Computed values

W2SeO9 in P4/mmm, at 1.5 GPa / PBE (remark: doubtful) / mean density of states in a window of roughly ±0.4 eV centred on E_F 0.305 states/eV per atom
tetragonal Cu2Sc in I4/mmm, tetragonal / PET-MAD-S 1.6 (machine-learned potential) / volume 14.9 Å^3/atom
hexagonal ordered W0.5Mo0.5S2 in P-6m2, hexagonal, +2% (0001) biaxial strain, out-of-plane dimension fixed / LDA / calculated smallest valence-to-conduction band gap at the same k-point 1.340 eV; vs expt.: unstrained W0.5Mo0.5S2 (alloy, P63/mmc): smallest direct gap = 1.92 eV (80 K, reflectance)
monoclinic TiCaCl5 in C2/c, monoclinic, +1.5% axial strain along [001] at fixed cross-section / PBEsol / largest atomic spin magnetic moment 0.764 Bohr magnetons / E_strain 0.711 meV atom⁻¹ / σ (uniaxial, tension positive) 1.045 GPa
monoclinic Ta2PtP3F3 in Cm, monoclinic / r2SCAN+rVV10 / volume 16.1 Å^3/atom
LaZn2AlAs in P4/nmm / PET-OMat-S (machine-learned potential) (remark: without LO-TO splitting) / top zone-centre optical mode 317 1/cm
monoclinic V2FeAuO7 in C2, monoclinic / r2SCAN / largest atomic spin magnetic moment 4.102 Bohr magnetons
monoclinic ordered Sn1.5Ge0.5C in Cm, monoclinic / vdW-DF-cx (remark: doubtful: it includes the strain energy of another functional's geometry) / ΔH_f 0.69 eV/atom
trigonal ordered GaSe0.75S0.25 in P3m1, trigonal, under +1.2% shear between [11-20] and [0001] / r2SCAN+D3(BJ) / nearest-neighbor distance averaged over all atoms 2.419 Å / distance from sulfur to the closest atom in its first coordination shell 2.366 Å / largest S–ligand distance in the first coordination shell 2.368 Å
orthorhombic SnSi2 in Imma, orthorhombic, under +4.5% shear between [100] and [001] / SevenNet-l3i5 (machine-learned potential) / E_strain 6.109 meV atom⁻¹ / shearing stress (τ) 1.753 GPa
TiCoCu2 in Pmmm / WC / mean density of states in a window of roughly ±0.2 eV centred on E_F 0.626 states/eV per atom / mean carrier speed at the Fermi energy 3.135 10⁵ m/s / spin polarization near the Fermi level -20.15 % / largest atomic spin magnetic moment 0.597 Bohr magnetons
Cd3SeTe2 in C2, +1.5% biaxial strain in the (001) plane / PBEsol / largest Te–ligand distance in the first coordination shell 2.842 Å / out-of-plane strain ε_⊥ for the (001) orientation -1.647 %
Hf3Te4 in R-3m, +0.75% biaxial strain in the (0001) plane / PBE+D3(BJ) / mean density of states in a window of roughly ±0.2 eV centred on E_F 0.769 states/eV per atom / average in-plane stress (tensile positive) 0.711 GPa
triclinic AsPF10 in P-1, triclinic / PBE+D3(BJ) / volume 13.4 Å^3/atom
SnMgGe2N4 in Cm / PBEsol / CBM effective mass 0.56 mₑ
monoclinic Ni3PtGeSi3 in Pm, monoclinic, +1% isotropic strain within the (001) plane / PBEsol / lattice parameter a 5.286 Å / b-axis lattice constant 3.486 Å / unit-cell edge length c 5.669 Å / ρ 8.392 g/cc / nearest-neighbor distance averaged over all atoms 2.309 Å / distance from platinum to the closest atom in its first coordination shell 2.373 Å
rhombohedral Co4CaO8 in R-3m, rhombohedral / revPBE (remark: doubtful) / mean density of states in a window of roughly ±0.4 eV centred on E_F 0.565 states/eV per atom / spin polarization near the Fermi level -64.96 %
trigonal GaAl5N6 in P3m1, trigonal / PBEsol / ρ 3.763 g/cc / nearest-neighbor distance averaged over all atoms 1.899 Å / lattice parameter a 3.125 Å / unit-cell edge length c 15.07 Å / average Al-site bond length (4 nearest neighbors) 1.898 Å
ZrHfSi2 in P21/m, on the lattice of ZrTiSi2 / PBEsol / mean density of states in a window of roughly ±0.2 eV centred on E_F 0.238 states/eV per atom
orthorhombic PdPtSi2 in Pmc21, orthorhombic, +1.2% isotropic strain within the (010) plane / PBEsol / mean density of states in a window of roughly ±0.2 eV centred on E_F 0.240 states/eV per atom / E_strain 3.091 meV atom⁻¹ / average in-plane stress (tensile positive) 2.888 GPa
orthorhombic Ti2NbHfO8 in Pmmm, orthorhombic, -2% isotropic strain within the (100) plane / PBE / largest atomic spin magnetic moment 0.157 Bohr magnetons / E_strain 10.54 meV atom⁻¹ / average in-plane stress (tensile positive) -7.124 GPa
orthorhombic cobalt sulfate in Cmcm, orthorhombic, +2.4% isotropic strain within the (100) plane / r2SCAN / calculated band gap E_g 1.60 eV
tetragonal MoTiLi2O6 in P4/mmm, tetragonal / PET-MAD-S 1.6 (machine-learned potential) / volume 11.2 Å^3/atom
L11 PtCu in R-3m / optB88-vdW / mean density of states in a window of roughly ±0.2 eV centred on E_F 0.417 states/eV per atom / mean carrier speed at the Fermi energy 7.548 10⁵ m/s
orthorhombic AuK2As in Cmcm, orthorhombic, -1% isotropic strain within the (001) plane / PBE / E_strain 0.833 meV atom⁻¹ / average in-plane stress (tensile positive) -0.479 GPa
tetragonal ordered Sr0.5Ca0.5CuSe2 in P4/mmm, tetragonal / PBEsol / mean density of states in a window of roughly ±0.2 eV centred on E_F 0.316 states/eV per atom
monoclinic Zn2CdNiO4 in Cm, monoclinic / PBE / average Ni-site bond length (4 nearest neighbors) 1.996 Å
GeSnS2Se2, sheet, +2.4% biaxial strain in its plane / PET-OMAD-S (machine-learned potential) (remark: without LO-TO splitting) / top zone-centre optical mode 324 1/cm
GeSiO4 in F-43m / B3LYP / calculated smallest valence-to-conduction band gap at the same k-point 6.258 eV
monoclinic ordered Sn0.5Si0.5Se2 in C2, monoclinic / PBEsol / mean first-shell distance at the Se site 2.345 Å
tetragonal Zr2TaN3 in I4/mmm, tetragonal, uniaxial strain ∥ [100]: +4.5% / r2SCAN / unit-cell edge length c 13.50 Å / ρ 9.541 g/cc / nearest-neighbor distance averaged over all atoms 2.224 Å / distance from tantalum to the closest atom in its first coordination shell 2.232 Å / largest Ta–ligand distance in the first coordination shell 2.288 Å / average transverse strain -1.372 %
monoclinic AuLiI4 in P21/c, monoclinic / HSE06@PBE / calculated smallest valence-to-conduction band gap at the same k-point 1.164 eV